Calculated properties

In experiments on unstrained RuSi (P213), the band gap is 0.31 eV (activated resistivity). With HSE06, we obtain for B20 ruthenium monosilicide (ε_biax = +0.75% in the (111) plane) a computed band-gap energy of 0.74 eV.

With HSE12, we obtain for monoclinic Zn4AtI7 [#8] a computed minimum direct band gap of 2.665 eV.